DFT results

1. AlB7N6Sb2 in Pm: PBE+D3(BJ) density ρ 3.420 g/cc, avg. NN distance rNN 1.625 Å, cell parameter a 4.241 Å, b 2.599 Å, cell length c 18.95 Å, conventional unit-cell parameter β 90.98 degrees
2. hexagonal LiAuSe in P63/mmc: PBEsol (remark: doubtful) density ρ 8.071 g/cc, cell length c 7.094 Å
3. trigonal AgBiSe2 in P3m1: PBEsol density ρ 6.497 g/cc, avg. NN distance rNN 2.648 Å, cell parameter a 4.743 Å, cell length c 6.228 Å, avg. NN distance at the Bi site (4 neighbors) 2.758 Å; vs lab value: AgBiSe2 (room-temperature phase, hexagonal, P-3m1): density 7.94 g/cm³ (298 K, X-ray)
4. rhombohedral SnZn4O5 in R3m: PBEsol density ρ 5.949 g/cc, avg. NN distance rNN 2.001 Å, cell parameter a 3.246 Å, cell length c 42.23 Å, avg. NN distance at the Sn site (4 neighbors) 2.300 Å
5. cubic LaZn in Pm-3m: PBEsol density ρ 6.731 g/cc, avg. NN distance rNN 3.199 Å, cell parameter a 3.694 Å, avg. NN distance at the La site (8 neighbors) 3.199 Å; vs lab value: a = 3.76 Å (B2)
6. Ta2H in C2/m: PBE density ρ 15.61 g/cc, avg. NN distance rNN 1.932 Å, cell parameter a 4.866 Å, b 3.259 Å, cell length c 4.903 Å, conventional unit-cell parameter β 96.78 degrees
7. monoclinic YScN2 in C2/m: PBEsol density ρ 5.267 g/cc, avg. NN distance rNN 2.263 Å, cell parameter a 10.94 Å, b 3.311 Å, cell length c 9.321 Å, conventional unit-cell parameter β 115.0 degrees
8. tetragonal BaSrHfZrO6 in P4/nmm: PBEsol density ρ 6.890 g/cc, avg. NN distance rNN 2.240 Å, cell parameter a 5.861 Å, cell length c 8.289 Å
9. CoTe2 in P63/mmc: rev-vdW-DF2 density ρ 7.519 g/cc, avg. NN distance rNN 2.570 Å, cell parameter a 3.621 Å, cell length c 12.22 Å, d_min(Co–any atom) 2.570 Å; vs lab value: CoTe2 (marcasite, Pnnm): density 8 g/cm³ (from X-ray cell)
10. trigonal Ga2Al3BSb6 in P3m1: PBE density ρ 4.719 g/cc, avg. NN distance rNN 2.592 Å, cell parameter a 4.281 Å, cell length c 21.33 Å, d_avg (Sb site to first-shell neighbours) 2.635 Å
11. tetragonal Mn3NiAs in P4/mmm: PBEsol (remark: not the ground state) density ρ 5.909 g/cc, avg. NN distance rNN 2.355 Å, cell parameter a 4.433 Å, cell length c 4.267 Å, avg. NN distance at the As site (6 neighbors) 2.189 Å
12. La2SbO2 in I4/mmm: r2SCAN density ρ 6.229 g/cc, avg. NN distance rNN 2.626 Å, cell parameter a 4.049 Å, cell length c 14.04 Å, avg. NN distance at the Sb site (20 neighbors) 3.895 Å; vs lab value: a = 4.067, c = 13.705 Å (anti-ThCr2Si2 type tetragonal, powder)